Computed values

[PBEsol on r2SCAN+rVV10 geometries] freestanding ZrO2 membrane with (010) faces and 6 cation layers, derived from the monoclinic P21/c polymorph, adsorbate density 2 H2O/27 Å² on each face (remark: the same calculation in r2SCAN+rVV10 missed its lab check): specific surface energy (mean of both faces, relative to the crystal and free H2O at 0 K) = -0.20 J m-2, mean H2O uptake energy per molecule, relative to the adsorbate-free film (negative if downhill) = -1.278 eV
[one-shot HSE06 on r2SCAN+rVV10 orbitals and geometries] freestanding HfO2 membrane with (001) faces and 6 cation layers, derived from the monoclinic P21/c polymorph, adsorbate density 2 HF/26 Å² on each face (remark: not checked against measurements): specific surface energy (mean of both faces, relative to the crystal and free HF at 0 K) = -0.68 J m-2, energy with respect to the bulk monoclinic (P21/c) phase and isolated HF at 0 K = -185.9 meV per cation, mean HF uptake energy per molecule, relative to the adsorbate-free film (negative if downhill) = -1.888 eV
[HSE06 on r2SCAN+rVV10 geometries] a free-standing (100) film of 6 cation layers cut from brookite (Pbca) TiO2, indexed on a 9.2 × 5.4 × 5.1 Å cell, with 1 H2O taken up on each face per 28 Å² cell (remark: the same calculation in r2SCAN+rVV10 missed its lab check): specific surface energy (mean of both faces, relative to the crystal and free H2O at 0 K) = 0.33 J m-2, mean H2O uptake energy per molecule, relative to the adsorbate-free film (negative if downhill) = -1.134 eV
[RPBE on rescaled PBEsol geometries] Pt [Fm-3m], (557) surface, unreconstructed, vicinal to (111) (remark: not checked against measurements): specific surface energy = 1.36 J m-2 [measured: Pt (Fm-3m): mean surface energy 2.49 J/m² (by extrapolating the liquid's surface tension to 0 K)]
[r2SCAN on r2SCAN+rVV10 geometries] a free-standing (111) film of 5 cation layers cut from polar orthorhombic (Pca21) Hf0.5Zr0.5O2, polar axis c, Hf and Zr in alternate planes, with 1 × (Cl⁻ added on the positive face and H⁺ added on the negative face) per 45 Å² cell (remark: not checked against measurements): specific surface energy (mean of both faces, relative to the crystal and free HCl at 0 K) = 0.96 J m-2, energy with respect to the bulk monoclinic (P21/c) phase and isolated HCl at 0 K = 326.2 meV per cation, parent-crystal ΔE vs. bulk monoclinic (P21/c) = 54.6 meV per cation, E(products) − E(reactants) per pair of charges put on the faces when the bare slab takes up HCl = -2.578 eV
[PBEsol on r2SCAN+rVV10 geometries] freestanding rutile-type SnO2 (P42/mnm) nanosheet with (101) faces and a thickness of 6 cation layers, substitutional NH on O sites, 1 per side per 27 Å² cell (remark: not checked against measurements): specific surface energy (mean of both faces, relative to the crystal and free NH3 and H2O at 0 K) = 1.76 J m-2, energy relative to the bulk rutile (P42/mnm) phase and free NH3 and H2O at 0 K = 498.9 meV per cation, formation energy per NH replacing one O of the pristine slab, using NH3 and producing H2O (negative if favorable) = 0.352 eV